[r2SCAN+rVV10] BAsTe3 [Pc]: total magnetic moment per atom = 0.00 μB/atom
[r2SCAN+rVV10] TaI2Cl2 [Immm]: heat of formation = -0.99 eV/atom
[PBE] rock-salt cerium nitride: volume per atom = 16.1 Å^3/atom; vs experiment: volume = 15.73 Å³/atom (diffraction)
[r²SCAN] K2PtSiS4 [I4/mcm]: volume per atom = 23.2 Å^3/atom